compound; space group; theory; cell volume per atom [Å^3/atom]; observed
RaCaCl4; P2/c; r²SCAN+rVV10; 31.2; -
Ir5 O28 Y11; P1; r2SCAN meta-GGA; 12.7; -
YNi8In3; R3m; r2SCAN meta-GGA; 13.9; -
B2 Ga1 Sc2; Cmmm; r2SCAN meta-GGA; 13.3; -
Al1 Fe2 Y2; Immm; r2SCAN meta-GGA; 20.0; -
C6H4N2O5; P212121; r²SCAN+rVV10; 10.0; volume = 10.62 Å³/atom (293 K, diffraction)
La2ZnTiO6 (lanthanum zinc titanate); R-3; r2SCAN meta-GGA; 12.3; La2ZnTiO6 (P21/c): volume = 12.33 Å³/atom (diffraction)
Ge3 S4 Se1 Y8; R-3m; r2SCAN meta-GGA; 23.3; -
Ca1 Ge1 Rh2; P63/mmc; r2SCAN meta-GGA; 17.3; -
Sc2MnGe2; C2/m; r2SCAN meta-GGA; 18.1; -
Cs1 F6 Np1 Rb1; P-31c; r2SCAN meta-GGA; 24.9; -
K6 O7 Si2; P21/c; r2SCAN meta-GGA; 16.9; volume = 17.05 Å³/atom (diffraction)
Cr2Ni5Rh; Immm; r2SCAN meta-GGA; 11.6; -
Ca1 In2 La2; P4/mbm; r2SCAN meta-GGA; 33.8; -
Ba1 Ca1 F7 Fe1; P21/c; r²SCAN+U; 14.3; -
MgCuAu3; C2/c; r2SCAN meta-GGA; 16.2; -
WPd5Cu4; P4/mmm; r2SCAN meta-GGA; 13.6; -
Hg1 Rb1 Sb1; P63/mmc; r²SCAN+rVV10; 36.1; -
Ga1 La1 Ni1 P1 Rh1; P4/nmm; r2SCAN meta-GGA; 17.0; -
Cd1 Ge1 Li2; Fm-3m; r2SCAN meta-GGA; 16.2; -
K2PbPuS4; P2/m; r²SCAN+rVV10; 27.1; -
Mo1 O6 Te1; R-3; r2SCAN meta-GGA; 12.1; -
Au3 Sr7; P63mc; r2SCAN meta-GGA; 38.5; volume = 38.00 Å³/atom (diffraction)
Al1 Ca4 Sn3; I4/mcm; r2SCAN meta-GGA; 27.7; -
Cr2 Nb1 O24 P6 Ti3; P1; r²SCAN+U; 12.7; -
Rb2 Sn2 Sr1 Te4; C2/m; r²SCAN+rVV10; 37.8; -
Ag1 Au4 Ba5; P4/mmm; r2SCAN meta-GGA; 32.0; -
Ag2 In8 Sn3; C2/m; r2SCAN meta-GGA; 26.7; -
Ge2 Ir3 P2; P21/c; r2SCAN meta-GGA; 16.6; -
C9H9NO3S; P-1; r²SCAN+rVV10; 9.4; volume = 9.98 Å³/atom (296 K, diffraction)
Bi2 Cu1 Sc1 Se5; Cmc21; r²SCAN+rVV10; 25.0; -
ordered TlIn1.5Ga0.5I3; C2/m; r²SCAN+rVV10; 40.1; -